Formula & Space group & System & experiment & Method & Remark & Result \\
\hline
tetragonal GeO2 & - & Sb substitutional on Ge (Sb_Ge), (001)-oriented, in-plane biaxial strain of -2%, 1 of 8 sites doped & - & r2SCAN & doubtful: it includes the strain energy of another functional's geometry & substitution energy 2.92 eV \\
BAs & P63/mmc & sheet, 1 layer & - & rev-vdW-DF2 & - & electron affinity 4.26 eV \\
Bi2BrICl4 & - & 2D slab & - & PBEsol & - & energy of mixing from Bi2BrI5 and Bi2BrCl5 as such sheets 2.854 meV/atom \\
InScN2 & Pmmn & - & - & WC & - & hole mass (harmonic mean over directions) 0.563 m_e \\
rutile TiO2 & - & (1 0 0)-oriented surface, 9.2 Å thin film & TiO2 (rutile, P42/mnm): electron affinity = 3.9 eV (approximate) & WC & - & electron affinity 5.27 eV \\
rock salt AgBr & - & - & volume = 24.07 Å³/atom (diffraction) & AM05 & - & volume 23.3 Å³ per atom \\
CrNbSe3S & - & 2D slab & - & PBEsol & - & net magnetic moment 0.39 μB per atom \\
calcite-type TiBO3 & - & - & - & PBEsol & - & largest spin moment on one atom 0.931 μB \\
MgZnTe2 & P3m1 & (11-20)-oriented surface, 4.4 Å thin film & - & PET-MAD-S 1.6 (machine-learned potential) & - & surface energy 0.28 J/m² \\
CuSnO2 & I4mm & (1 0 0)-oriented surface, 5.8 Å thin film & - & PBEsol & - & mean distance to the nearest neighbour 1.981 Å; distance between the film's outermost nuclei 3.975 Å; shortest distance between two atoms 1.920 Å \\
Sc3AlN4 & I4/mmm & neutral N vacancy (next to 1 Al and 5 Sc), 32-atom cell, from the pure elements & - & MACE-MPA-0 (machine-learned potential) & - & formation energy 3.29 eV \\
HfO2 & P-3m1 & 2D slab, 2-layer slab & - & PET-OMAD-S+D3(BJ) (machine-learned potential) & - & cleavage energy 0.60 J/m² \\
InBi & - & (100) surface slab, ~10 Å thick, outermost Bi replaced by As & - & LDA & - & work function 4.44 eV \\
Sn3STe2 & P-3m1 & (10-10)-oriented surface, 11.2 Å thin film & - & PBEsol & - & mean distance to the nearest neighbour 2.885 Å; distance between the film's outermost nuclei 10.22 Å; shortest distance between two atoms 2.691 Å \\
GeSi2N4 & P2_1/m & (0 1 0)-oriented surface, 4.4 Å thin film & - & PBE & - & ionization potential 5.92 eV \\
Al2BN3 & Amm2 & - & - & r2SCAN & doubtful: it includes the strain energy of another functional's geometry & formation energy -1.09 eV per atom \\